Calculated properties

Compound, Symmetry, Method, Remark, Formation energy per atom [eV per atom], lab value
hafnium titanium aluminum carbide Hf4Ti2Al3C3, C2/c, PET-OMAD-S (machine-learned potential), -, -0.73, -
cesium rubidium copper antimonide Cs2Rb3CuSb2, R3m, HSE, -, -0.42, -
intermetallic Zr3Al2, P4_2/mnm, GGA-PBEsol, -, -0.40, "formation enthalpy -245 kJ/mol (tetragonal Al2Zr3 type (tP20), 298 K, solution calorimetry in liquid Al)"
PbGe3SSe3, Cm, WC, -, -0.31, -
Zn5Se3Te2, R3m, vdW-DF, doubtful: it includes the strain energy of another functional's geometry, -0.58, -
ZnIr2Sn2, P-3m1, HSE, doubtful: it includes the strain energy of another functional's geometry, -0.31, -
Na2PSe3, Cmce, WC, doubtful: it includes the strain energy of another functional's geometry, -0.70, -
Tl2RuCl2Br4, C2/m, PET-OMat-S (machine-learned potential), -, -0.80, -
yttrium hafnium phosphide Y5HfP6, C2/m, MACE-MPA-0 (machine-learned potential), -, -1.59, -
Rb2K2OBr2, I4/mmm, HSE, -, -1.54, -
Sc5PAs4, Immm, PET-OMat-S (machine-learned potential), -, -1.39, -
silver(II) triflate (AgC2S2O6F6), P-1, DFT-LDA, doubtful: it includes the strain energy of another functional's geometry, -1.42, -
Hg2SiS4, I-42m, r2SCAN+D3(BJ), doubtful: it includes the strain energy of another functional's geometry, -0.50, -
Sr2CuPAs, Cmc2_1, SevenNet-0 (machine-learned potential), -, -0.84, -
YSc3CNS2, C2/m, GGA-PBEsol, -, -1.70, -
yttrium zirconium arsenide YZrAs, P4/nmm, HSE, doubtful: it includes the strain energy of another functional's geometry, -1.15, -
FeCoPt5Ni3, Cm, GGA-PBEsol, -, -0.13, -
Ni6TiSiGe3, P-6m2, DFT-LDA, doubtful: it includes the strain energy of another functional's geometry, -0.51, -
intermetallic Co7CuAg2, Amm2, r²SCAN, -, 0.20, -
niobium copper telluride NbCuTe2, P2_1/m, MS-B86bl, doubtful: it includes the strain energy of another functional's geometry, -0.35, -
rubidium beryllium chloride RbBeCl3, Cmc2_1, WC, doubtful: it includes the strain energy of another functional's geometry, -1.74, -
intermetallic Ti3Mo, Fm-3m, PET-OMat-S (machine-learned potential), -, 0.00, -
magnesium lead tin sulfide MgPb3SnS5, R3m, SCAN, doubtful: it includes the strain energy of another functional's geometry, -0.75, -
intermetallic Rh5Co, P-3m1, r²SCAN, -, 0.02, -
lanthanum palladium platinum silicide La4PdPt3Si4, C2, AM05, doubtful: it includes the strain energy of another functional's geometry, -1.07, -
TiNb2Si3Ge3, C2, r²SCAN, -, -0.43, -
lanthanum scandium platinum germanide LaScPt2Ge2, P-3m1, WC, doubtful: it includes the strain energy of another functional's geometry, -1.12, -
ordered Mg0.5Hg0.5S, Pmc2_1, r2SCAN+rVV10, doubtful: it includes the strain energy of another functional's geometry, -0.95, -
strontium indium gold nitride Sr4InAu3N4, I4mm, HSE, doubtful: it includes the strain energy of another functional's geometry, -0.16, -
scandium thallium sulfide ScTl5S4, C2/m, r2SCAN+rVV10, -, -0.92, -
ordered HgS0.5Se0.5, I-42d, MACE-MPA-0 (machine-learned potential), -, -0.18, -
rock-salt ThN, Fm-3m, r2SCAN+SOC, doubtful: it includes the strain energy of another functional's geometry, -1.73, "formation enthalpy -391.2 kJ/mol, or -2.027 eV/atom (298.15 K, National Bureau of Standards selected value)"